{"formula": "cubic Mn3Ga", "sg": "Fm-3m", "case": "+4.5% uniaxial strain along [110]", "xc": "LDA", "density of states N(E) averaged over approximately EF ± 0.2 eV [states/eV per atom]": 1.071, "mean carrier speed at the Fermi energy [10⁵ m/s]": 1.673, "maximum atom-resolved spin moment [μB]": 2.203, "measured": "unstrained Mn3Ga (D0_22, I4/mmm): ordered moment 3.29 μB (for Mn, 2b site, total magnitude, tilted 21 deg from c-axis, neutron diffraction)"}
{"formula": "tetragonal Ga2Al2NSb3", "sg": "P-4m2", "xc": "PBE", "density of states N(E) averaged over approximately EF ± 0.2 eV [states/eV per atom]": 0.210}
{"formula": "C40 TaSi2", "sg": "P6422", "xc": "LDA", "density of states N(E) averaged over approximately EF ± 0.2 eV [states/eV per atom]": 0.358}
{"formula": "cubic Fe3AlGe", "sg": "Pm-3m", "xc": "LDA", "density of states N(E) averaged over approximately EF ± 0.2 eV [states/eV per atom]": 1.141, "electron spin polarization in an energy window around EF [%]": -54.05, "maximum atom-resolved spin moment [μB]": 1.811}
{"formula": "trigonal Ge2SSe3", "sg": "P3m1", "case": "on the lattice of Ti2SSe3", "xc": "r²SCAN+rVV10", "density of states N(E) averaged over approximately EF ± 0.2 eV [states/eV per atom]": 0.172}
{"formula": "trigonal NbCrCN", "sg": "P3m1", "case": "on the lattice of NbWCN", "xc": "PBE", "remark": "doubtful", "density of states N(E) averaged over approximately EF ± 0.2 eV [states/eV per atom]": 0.235, "mean carrier speed at the Fermi energy [10⁵ m/s]": 2.271}
{"formula": "TiAlAs", "sg": "Fdd2", "case": "+3.6% biaxial strain in the (001) plane", "xc": "MS2", "density of states N(E) averaged over approximately EF ± 0.2 eV [states/eV per atom]": 0.362}
{"formula": "rhombohedral NiCu5Al2", "sg": "R-3m", "xc": "PBEsol", "density of states N(E) averaged over approximately EF ± 0.2 eV [states/eV per atom]": 0.316}
{"formula": "hexagonal LaCrGe3", "sg": "P63/mmc", "case": "-1% biaxial strain in the (0001) plane", "xc": "LDA", "density of states N(E) averaged over approximately EF ± 0.2 eV [states/eV per atom]": 0.377, "electron spin polarization in an energy window around EF [%]": -53.46, "maximum atom-resolved spin moment [μB]": 1.221, "measured": "unstrained LaCrGe3 (P63/mmc): ordered moment 1.22 μB (for Cr, by neutron diffraction)"}
{"formula": "tetragonal PbC3", "sg": "P-4m2", "case": "on the lattice of GeC3", "xc": "PBE", "density of states N(E) averaged over approximately EF ± 0.2 eV [states/eV per atom]": 0.037, "C11 [GPa]": 621.6, "C12 [GPa]": 309.2, "C13 [GPa]": 419.1, "C33 [GPa]": 707.7, "C44 [GPa]": -43.83}
{"formula": "rock-salt HfC", "case": "-0.5% biaxial strain in the (110) plane", "xc": "WC", "density of states N(E) averaged over approximately EF ± 0.2 eV [states/eV per atom]": 0.145}
{"formula": "ScVPSb", "sg": "P63mc", "case": "+2.25% shear strain between [0001] and [11-20]", "xc": "PBE", "remark": "doubtful", "density of states N(E) averaged over approximately EF ± 0.2 eV [states/eV per atom]": 0.336}
{"formula": "cubic In2O", "sg": "Pn-3m", "xc": "PBE+SOC", "density of states N(E) averaged over approximately EF ± 0.2 eV [states/eV per atom]": 0.551}
{"formula": "C11b NbSi2", "case": "-0.5% biaxial strain in the (001) plane", "xc": "LDA", "density of states N(E) averaged over approximately EF ± 0.2 eV [states/eV per atom]": 0.317, "mean carrier speed at the Fermi energy [10⁵ m/s]": 6.631, "elastic strain energy [meV atom⁻¹]": 0.984, "mean in-plane stress σ∥ (positive = tensile) [GPa]": -1.905}
{"formula": "tetragonal Al2Cu", "sg": "P4/mmm", "xc": "LDA", "density of states N(E) averaged over approximately EF ± 0.2 eV [states/eV per atom]": 0.273, "mean carrier speed at the Fermi energy [10⁵ m/s]": 11.16, "energy difference ΔE with respect to the C2/m phase [meV atom⁻¹]": 22.90}
{"formula": "rutile MoO2", "case": "-2% uniaxial strain along [110]", "xc": "PBE", "density of states N(E) averaged over approximately EF ± 0.2 eV [states/eV per atom]": 0.284, "electron spin polarization in an energy window around EF [%]": 65.98, "maximum atom-resolved spin moment [μB]": 1.124, "elastic strain energy [meV atom⁻¹]": 5.813, "applied uniaxial stress (σ > 0 for tension) [GPa]": -7.928}